First-principles data

compound, symmetry, case, method, remark, result, experiment
In4PAsSb2, Pmm2, -, HSE06 hybrid DFT, -, computed direct band gap 0.356 eV, -
BaSr5O2S4, Cm, -, SevenNet-0 (machine-learned potential), -, shear modulus (VRH average) 26.78 GPa; VRH-averaged elastic modulus E 68.98 GPa; maximum phonon frequency at Γ (simulation cell) 302.9 cm-1; excess enthalpy over a mechanical mixture of P-3m1 Ba3OS2 and P-3m1 Sr3OS2 4.223 meV atom⁻¹; Poisson's ratio (Hill) 0.288; polycrystalline longitudinal sound velocity 4.721 km/s, -
CaPbSn2Te4, P2/m, -, GW (G₀W₀@HSE06), -, computed energy gap 0.83 eV, -
SrCa2SSe2, Immm, -2.4% equibiaxial strain in (001), QSGW, -, computed energy gap 3.96 eV, -
CaWO4, I41/a, +3% uniaxial strain along [001], HSE06 hybrid DFT, -, mean atomic volume 13.4 A^3/atom, unstrained CaWO4 (I41/a): volume = 13.03 Å³/atom (diffraction)
CdZn4Se4Te, R3m, "+1.6% biaxial strain in the (11-20) plane, other dimensions held", SevenNet-l3i5 (machine-learned potential), -, lowest optical phonon frequency at Γ (imaginary shown as negative) 26.95 cm-1, -
RbNaCaH4, I4mm, -, rev-vdW-DF2, -, hole effective mass (harmonic mean over directions) 1.969 mₑ, -
Mg3ScGaO6, R3m, -, DFT (PBEsol), -, lowest optical phonon frequency at Γ (imaginary shown as negative) 74.55 cm-1; average high-frequency dielectric constant 3.629; direction-averaged n(0) 1.905; birefringence (n_e − n_o) -0.061, -
BeCd2Zn3Te6, P3m1, -, r2SCAN meta-GGA, -, average electron effective mass 0.12 mₑ, -
Sn2PbSi, P-6m2, -2% uniaxial strain along [0001], HSE06 hybrid DFT, without LO-TO splitting, maximum zone-center phonon frequency (no LO-TO splitting) 427 cm-1, -
TiRh2, P6_3/mmc, -, N12, -, "near-Fermi-level density of states (DOS, window half-width ≈ 0.2 eV) 0.610 states/eV per atom", -
As2SSe2, R-3m, -1.5% biaxial strain in the (0001) plane, PBE0-1/3, -, computed energy gap 1.77 eV, "unstrained As2SSe2 (amorphous): optical gap = 1.62 eV (298 K, photon energy where absorption coefficient is about 8 cm-1, optical transmission)"
PbWF6, Fm-3m, -, DFT (PBEsol), -, bulk modulus K 51 GPa, -
NaCd2ScSe3S, Cm, -, r²SCANh, -, computed direct band gap 3.072 eV, -
titanium(IV) oxide (TiO2), Pmmn, -, HSE06 hybrid DFT, -, computed energy gap 4.70 eV, TiO2 (phase not stated): band gap = 3.0 eV (298 K)
Pd5ZnP, P4/mmm, -, AM05, -, ΔE_f -0.52 eV/atom, -
Hg3CdSSe3, R3m, -, DFT-LDA, doubtful: it includes the strain energy of another functional's geometry, ΔE_f -0.20 eV/atom, -
GaAsSe4, P-42c, -, DFT-LDA, doubtful: it relaxed to a cell whose proportions differ from the given one's by over 8%, hole effective mass (harmonic mean over directions) 0.527 mₑ, -
Cu3ZnGa2, P4/mmm, -, DFT (PBEsol), -, "near-Fermi-level density of states (DOS, window half-width ≈ 0.2 eV) 0.224 states/eV per atom; directionally averaged bare plasma frequency 7.859 eV; free-carrier plasma energy in the ab plane 8.196 eV; Drude plasma energy ħω_p along the c axis 7.139 eV; orientationally averaged ρλ figure of merit 9.984 10⁻¹⁶ Ω m²; product of resistivity and electron mean free path in the ab plane 9.121 10⁻¹⁶ Ω m²", -
HfSiC2, Pmc2_1, -, vdW-DF3-opt2, -, computed direct band gap 0.438 eV, -
Ta3Ni, Pm-3n, constrained to the Ta3Pd lattice, r2SCAN meta-GGA, -, net spin moment 0.00 μB per atom, -
BeCu2GeSe4, I-42m, -, PET-OMAD-S (machine-learned potential), -, "lowest optical phonon frequency at Γ (imaginary shown as negative) 83.77 cm-1; lattice thermal conductivity at 300 K, averaged over x, y and z 8.930 W m-1 K-1; κ_lat ⊥ c at 300 K 9.358 W m-1 K-1; c-axis component of the lattice thermal conductivity tensor at 300 K 8.074 W m-1 K-1; orientation-averaged phonon thermal conductivity at 300 K for isotopically pure material 9.154 W m-1 K-1", -
In3Al2SbAs4, R3m, -, PET-MAD-S 1.6 (machine-learned potential), -, bulk modulus K 58 GPa, -
MgBiS2Br, C2/m, -, MS-B86bl, -, mean atomic volume 25.0 A^3/atom, -
Ca3MgRh4N4, I4/mmm, -, SevenNet-l3i5 (machine-learned potential), -, bulk modulus K 95 GPa, -
cadmium hafnate (CdHfO3), R-3, +0.8% equibiaxial strain in (10-10), DFT (PBEsol), without LO-TO splitting, maximum zone-center phonon frequency (no LO-TO splitting) 635 cm-1, -
tungsten hemicarbide (W2C), I4/mcm, -, HSE12s, without LO-TO splitting, maximum zone-center phonon frequency (no LO-TO splitting) 672 cm-1, -
enargite Cu3AsS4, -, -, r2SCAN meta-GGA, -, lowest optical phonon frequency at Γ (imaginary shown as negative) 62.73 cm-1, -
Ca3LaFe4C4, I4mm, -, SevenNet-0 (machine-learned potential), without LO-TO splitting, maximum zone-center phonon frequency (no LO-TO splitting) 480 cm-1, -
IrPtNiSi3, R3m, constrained to the CoPtNiSi3 lattice, optB88-vdW, -, "near-Fermi-level density of states (DOS, window half-width ≈ 0.2 eV) 0.435 states/eV per atom", -
LuTaC2, R-3m, -, DFT (PBEsol), -, electrical resistivity at 300 K 20.8 micro-ohm cm, -
Sr4SSe3, P4/mmm, -, r²SCAN+D3(BJ), -, hole effective mass (harmonic mean over directions) 0.489 mₑ, -